First-principles data

Compound; Space group; Case; Method; Remark; Result; experiment
Fr3CsPt2H4; #38; (100) biaxial strain, ε = +1.5%; HSE06 hybrid DFT; -; theoretical min. direct gap 2.047 eV; -
LT-ZrMo2O8; -; under uniaxial strain of +1% in the [010] direction; HSE06 hybrid DFT; -; theoretical min. direct gap 4.813 eV; -
ZnAl4As4S; #160; -; HISS; -; theoretical min. direct gap 2.692 eV; -
BeCd5Se2Te4; P3m1; -; TM; -; theoretical min. direct gap 0.510 eV; -
S; #154; shear strain of +2.4% between the [1-100] and [11-20] directions; HSE06+D3; -; "theoretical min. direct gap 3.639 eV; E(ε) − E(0) 0.138 meV per atom; shear stress σs 0.082 GPa"; -
ordered GeS0.2Se0.2Te0.6; #8; (001) biaxial strain, ε = +2%; HSE06 hybrid DFT; -; "theoretical min. direct gap 1.047 eV; E(ε) − E(0) 3.463 meV per atom; mean biaxial stress (tension positive) 1.061 GPa"; -
AlBAs2; #115; (001) biaxial strain, ε = -0.75%; RS-DDH; -; theoretical min. direct gap 1.190 eV; -
Fr2CdH4; I4/mmm; +5.4% shear strain between [001] and [110]; HISS; -; "theoretical min. direct gap 2.929 eV; E(ε) − E(0) 1.261 meV per atom; shear stress σs 0.362 GPa"; -
CsLiTe; #129; -; HSE06 hybrid DFT; -; theoretical min. direct gap 3.211 eV; -
TiSn3S7Se; #160; -; MGGAC; -; theoretical min. direct gap 1.227 eV; -
Zn2STe; P3m1; -; PBEsol+D3(BJ); -; theoretical min. direct gap 0.381 eV; -
ScAlSi2O7; C2; -; PBE0; -; theoretical min. direct gap 7.419 eV; -
Rb2NbSeCl5; #107; at a pressure of 4 GPa; optB88-vdW; -; theoretical min. direct gap 1.144 eV; -
stannite Cu2ZnGeTe4; -; under uniaxial strain of +0.75% in the [100] direction; HISS; -; "theoretical min. direct gap 0.915 eV; E(ε) − E(0) 0.229 meV per atom; σ (uniaxial, tension positive) 0.366 GPa"; -
ordered In0.75Al0.25P0.25As0.75; #160; under uniaxial strain of -1.5% in the [1-100] direction; HSE06 hybrid DFT; -; "theoretical min. direct gap 1.006 eV; E(ε) − E(0) 1.703 meV per atom; σ (uniaxial, tension positive) -1.372 GPa"; -
Al3GaSb2Bi2; Fmm2; -3% uniaxial strain along [010], other dimensions held; DFT (PBEsol); doubtful: the gap is so narrow that the bands may be crossed or inverted; theoretical min. direct gap 0.143 eV; -
ordered In0.5Ga0.5As0.25Sb0.25P0.5; #6; at a pressure of 1 GPa; HSE06 hybrid DFT; -; theoretical min. direct gap 0.720 eV; -
ZnPb5Se6; #12; -; r2SCAN meta-GGA; -; theoretical min. direct gap 1.217 eV; -
beta-InSe; -; under uniaxial strain of +0.5% in the [11-20] direction; r2SCAN+D3(BJ); -; theoretical min. direct gap 0.840 eV; unstrained InSe (P63/mmc): band gap 1.28 eV
SbF3; #40; at a pressure of 2 GPa; DFT-LDA; -; theoretical min. direct gap 4.749 eV; -
RbKO; #131; -; B3LYP; -; theoretical min. direct gap 3.214 eV; -
Cu2ZnSiS2Se2; #42; (001) in-plane biaxial strain of -3%, no out-of-plane cell relaxation; DFT (PBEsol); -; theoretical min. direct gap 1.086 eV; -
Pb2CdS3; Immm; -; r2SCANh; -; theoretical min. direct gap 1.955 eV; -
Ca4BiTe2Br; #139; -; HSEsol; -; "theoretical min. direct gap 1.666 eV; mh* (harmonic average over directions) 0.449 mₑ"; -